First-principles data

DFT (PBEsol) gives Cd2K4CS2 (space group P4/mmm) (P = 1 GPa) a near-Fermi-level density of states (DOS, window half-width ≈ 0.2 eV) of 0.486 states/eV per atom.
DFT (r2SCAN) gives Ta3W3C5 (space group Cm) a formation energy of -0.31 eV atom⁻¹.
DFT-LDA predicts that Co4GeSi (space group P-6m2) (keeping the Pd4GeSi lattice) has a near-Fermi-level density of states (DOS, window half-width ≈ 0.2 eV) of 1.813 states/eV per atom, a spin polarisation of the electronic states near the Fermi level of -54.96 % and a max. atomic spin moment ms of 1.373 Bohr magnetons.
LDA+U gives VTi2HfO8 (space group Cm) a max. atomic spin moment ms of 1.005 Bohr magnetons.
SevenNet-0 (machine-learned potential) gives ZrHfO4 (space group P-4m2) (+0.5% equibiaxial strain in (001)) a strain energy per atom of 0.939 meV per atom and a mean in-plane stress σ∥ (positive = tensile) of 2.608 GPa.
PET-OMat-S (machine-learned potential) predicts that TaFeO2S2 (space group P2/m) has a cell volume per atom of 15.3 Å³/atom.
DFT-LDA predicts that WTaTe4 (space group P-6m2) has a cell volume per atom of 24.4 Å³/atom.
PET-OMat-S (machine-learned potential) gives AuCuSnBi (space group P3m1) a bulk modulus of 70 GPa.
GW (G₀W₀@PBE) gives InBN2 (space group P3m1) a calculated minimum direct energy gap of 1.652 eV.
DFT (PBE) predicts that SiGe (space group P6_3/mmc) has a polycrystalline P-wave velocity of 4.844 km s⁻¹, a transverse elastic wave velocity in the polycrystal of 2.415 km s⁻¹ and a Debye temperature from elastic constants of 305.8 K.
r²SCAN+rVV10 predicts that InB4N3As2 (space group Cm) (remark: doubtful: it includes the strain energy of another functional's geometry) has a formation energy of -0.22 eV atom⁻¹.
rigid-ion Morse (force field) gives SnTiCa2O6 (space group Pmm2) (remark: doubtful) a lowest optical-branch frequency at the BZ center (negative for an imaginary mode) of 72.49 cm^-1.
MACE-MPA-0 (machine-learned potential) gives NiPt3IrFe3 (space group P2/m) a cell volume per atom of 13.9 Å³/atom.
DFT (PBE) predicts that CoNiTi2O6 (space group R3) has a max. atomic spin moment ms of 2.422 Bohr magnetons.
DFT (PBE) gives NbZrHf2O8 (space group Amm2) ([100] axis strained uniaxially by -0.75%) (remark: doubtful) a near-Fermi-level density of states (DOS, window half-width ≈ 0.4 eV) of 0.305 states/eV per atom.
DFT (PBE) predicts that GaSb ([110] axis strained uniaxially by -0.75%) has a cell volume per atom of 29.9 Å³/atom.
DFT (PBEsol) predicts that CdLi3Na3Br8 (space group C2/m) (-0.75% equibiaxial strain in (100)) (remark: doubtful) has a hole effective mass (harmonic mean over directions) of 1.466 m_0.
DFT (PBE) predicts that NbVLi2O6 (space group R3) (keeping the Li2TaNbO6 lattice) has a calculated VBM–CBM gap of 2.60 eV.
DFT (PBEsol) predicts that B2 ZnPd (space group Pm-3m) has a cell volume per atom of 13.7 Å³/atom. In experiments on ZnPd (P4/mmm), the volume is 14.06 Å³/atom (diffraction).
DFT (PBEsol) predicts that AgSn (space group P-6m2) has a cell volume per atom of 21.4 Å³/atom.
DFT (PBEsol) gives LaKF4 (space group P-6m2) a volumetric mass density of 5.167 g/cm^3, a ⟨dNN⟩ of 2.395 Å, an a-axis lattice constant of 4.154 Å, a unit-cell parameter c of 5.462 Å and an average K-site bond length (3 nearest neighbors) of 2.398 Å.
DFT (r2SCAN) gives ZnCd2Se3 (space group P3m1) a cell volume per atom of 26.6 Å³/atom.
rev-vdW-DF2 predicts that Sc2Ge2Te5 (space group P-3m1) (uniaxially strained by +2.4% along [11-20], zero transverse strain) has a ⟨dNN⟩ of 2.921 Å, a d_min(Te–first shell) of 2.846 Å and a distance from Te to its farthest first-shell neighbor of 3.097 Å.
DFT (r2SCAN) predicts that InAg9AuSb (space group Pm) (remark: doubtful: it includes the strain energy of another functional's geometry) has a formation energy of -0.01 eV atom⁻¹.